With rVV10, we obtain for chromium pentafluoride (CrF$_5$) in #57 an E$_{form}$ of -2.34 eV/atom. When it is measured, the formation enthalpy is -1244 kJ/mol (give or take 0.021, at 298 K, from gas-phase and heterogeneous equilibria).

Calculations on LaUAs2 in P4/mmm with PBEsol+D3(BJ) (remark: doubtful: it includes the strain energy of another functional's geometry) yield an E$_{form}$ of -0.89 eV/atom.

With r²SCAN, we obtain for In$_2$SbBi in #122 an E$_{form}$ of -0.16 eV/atom.

Calculations on La$_4$Cu$_6$ZnCdSn$_8$ in #121 with MS2 yield an E$_{form}$ of -0.54 eV/atom.

With HSE06, we obtain for Li$_{10}$CuAgO$_8$ in #12 an E$_{form}$ of -1.56 eV/atom.

With rev-vdW-DF2, we obtain for YCoRuGe$_2$ in #119 (remark: doubtful: it includes the strain energy of another functional's geometry) an E$_{form}$ of -0.62 eV/atom.

Calculations on Ti$_4$SiC$_2$S in #187 with LDA (remark: doubtful: it includes the strain energy of another functional's geometry) yield an E$_{form}$ of -1.17 eV/atom.

With MACE-MPA-0 (machine-learned potential), we obtain for SrBi2HfS4O2 in P1 an E$_{form}$ of -1.50 eV/atom.

With WC, we obtain for VCrRuGa in #216 (remark: doubtful: it includes the strain energy of another functional's geometry) an E$_{form}$ of -0.23 eV/atom.

With r²SCAN, we obtain for Au$_3$CuGa$_2$ in #59 an E$_{form}$ of -0.12 eV/atom.

With SOGGA11, we obtain for Sc$_8$Ag$_4$LiMg$_2$Cu in #44 (remark: doubtful: it includes the strain energy of another functional's geometry) an E$_{form}$ of -0.17 eV/atom.

With SCAN+rVV10, we obtain for Mo$_4$S$_2$Te$_3$Se$_3$ in #6 an E$_{form}$ of -0.59 eV/atom.

With PBEsol, we obtain for FeCoPt in #44 an E$_{form}$ of -0.07 eV/atom.

With PBEsol, we obtain for Zr$_4$NbN$_4$ in #87 an E$_{form}$ of -1.69 eV/atom.

Calculations on a two-dimensional (2D) nanosheet of NbCoTe$_2$ in #156 (1-layer slab) with TM (remark: doubtful: it includes the strain energy of another functional's geometry) yield an E$_{form}$ of -0.40 eV/atom.

With PBEsol, we obtain for Ba4ZnCuH12 in Cmmm (remark: doubtful: it relaxed to a cell whose proportions differ from the given one's by over 8%) an E$_{form}$ of -0.40 eV/atom.